- rutile (titanium dioxide), +1% axial strain in the [001] direction: GW (G0W0@PBE) computed lowest direct band-gap energy E_dir 3.172 eV; vs expt.: unstrained TiO2 (rutile, P42/mnm): smallest direct gap 3.2 eV
- LaYAl2O6 [P4/mmm, tetragonal]: HSE computed lowest direct band-gap energy E_dir 4.709 eV
- In5S5Cl [P21/m], +2.25% biaxial strain in the (001) plane: LDA computed lowest direct band-gap energy E_dir 1.123 eV
- CdZnS2 [R3m], -0.8% uniaxial strain along [0001]: GGA-PBEsol computed lowest direct band-gap energy E_dir 1.275 eV
- YScInN3 [P3m1, trigonal], under +4.5% shear between [11-20] and [1-100]: PBE0 computed lowest direct band-gap energy E_dir 3.722 eV
- monoclinic zirconia [P2_1/c, monoclinic], (010) plane strained biaxially by -1%: HSE06@PBE computed lowest direct band-gap energy E_dir 5.591 eV; vs expt.: unstrained ZrO2 (monoclinic, P21/c): smallest direct gap 5.3 eV (electron energy loss spectroscopy)
- CaCdS2O8 [Amm2, orthorhombic]: PBEsol+D3(BJ) computed lowest direct band-gap energy E_dir 4.174 eV
- HfSnS3Se [P3m1, trigonal]: HSE computed lowest direct band-gap energy E_dir 2.295 eV
- MgGeN2 [P3m1]: GGA-PBEsol computed lowest direct band-gap energy E_dir 0.201 eV; vs expt.: MgGeN2 (Pna21): band gap 4.28 eV (film, optical transmittance)
- PbAs2S2Te2 [R-3m, rhombohedral]: PBE+rVV10L computed lowest direct band-gap energy E_dir 0.410 eV
- ZnSnO2 [P4/nmm, tetragonal]: revPBE+D3 computed lowest direct band-gap energy E_dir 1.407 eV
- Li4TaBiV2O12 [R3], +1.6% biaxial strain in the (0001) plane: mBJ computed lowest direct band-gap energy E_dir 2.419 eV
- silicon carbide [Imm2, orthorhombic]: GGA-PBEsol computed lowest direct band-gap energy E_dir 1.032 eV; vs expt.: SiC (3C, F-43m): smallest direct gap 6.0 eV (298 K)
- ZnCdTe2 [P-4m2, tetragonal], (001) plane strained biaxially by +1.2%: GGA-PBE computed lowest direct band-gap energy E_dir 0.647 eV
- wurtzite SiGe: revPBE computed lowest direct band-gap energy E_dir 0.373 eV
- rutile tin dioxide: HSE computed lowest direct band-gap energy E_dir 2.750 eV; vs expt.: band gap 3.6 eV (n-type)
- wurtzite indium phosphide [P6_3mc, hexagonal]: PBE+D3(BJ) computed lowest direct band-gap energy E_dir 0.613 eV; vs expt.: InP (P63mc): band gap 1.42 eV (nanostructure, 300 K, photoluminescence)
- In2GaAl4P7 [Imm2], -0.5% biaxial strain in the (001) plane: GGA-PBE computed lowest direct band-gap energy E_dir 1.380 eV
- InGaO3 [Cm, monoclinic], +3% strain along [010], no Poisson relaxation: HSE06@PBE computed lowest direct band-gap energy E_dir 2.749 eV; vs expt.: unstrained InGaO3 (β-Ga2O3 type, C2/m): band gap 3.3 eV (approximate)
- Ga3AlO6 [Cm]: GGA-PBEsol computed lowest direct band-gap energy E_dir 2.310 eV; vs expt.: Al0.5Ga1.5O3 (alloy, monoclinic beta, C2/m): band gap 5.15 eV (film, XPS energy loss onset)
- beta-Ga2O3 [C2/m]: GGA-PBEsol computed lowest direct band-gap energy E_dir 2.231 eV; vs expt.: smallest direct gap 4.9 eV (β, ARPES)
- W2Mo2Se5Te3 [P3m1], +1.2% shear strain between [11-20] and [1-100]: HSE06@PBE computed lowest direct band-gap energy E_dir 1.638 eV
- Zn2SSe [Pmn2_1, orthorhombic]: GGA-PBEsol computed lowest direct band-gap energy E_dir 1.528 eV
- TaNbO5 [Pm, monoclinic], (010) plane strained biaxially by -1%: GGA-PBE computed lowest direct band-gap energy E_dir 2.309 eV
- ZrSiO4 [P-3m1]: HSE computed lowest direct band-gap energy E_dir 5.342 eV
- silver chloride [P6_3mc, hexagonal]: revPBE computed lowest direct band-gap energy E_dir 1.537 eV; vs expt.: AgCl (Fm-3m): smallest direct gap 5.1 eV (roughly, at an unstated temperature, from the absorption edge)
- SbBiSeTe2, sheet: GGA-PBE computed lowest direct band-gap energy E_dir 1.044 eV
- tungsten trioxide [Pm-3m, cubic], (111) plane strained biaxially by -1.6%: HSE06@PBE computed lowest direct band-gap energy E_dir 3.150 eV; vs expt.: unstrained WO3 (P21/c): smallest direct gap 3.5 eV (direct optical gap, photoelectrochemical)
- SnTi3Se8 [P-4, tetragonal], lattice parameters set to SnGe3Se8 values: GGA-PBEsol computed lowest direct band-gap energy E_dir 0.917 eV
- InGaS2 [P-6m2, hexagonal]: r²SCAN+D3(BJ) computed lowest direct band-gap energy E_dir 1.420 eV
- Mo2SSe3 [P3m1]: GGA-PBE computed lowest direct band-gap energy E_dir 1.198 eV
- MoSeTe, sheet: HSE (remark: doubtful: the step to a band edge, which was taken from another method's bands, may not hold here) computed lowest direct band-gap energy E_dir 0.432 eV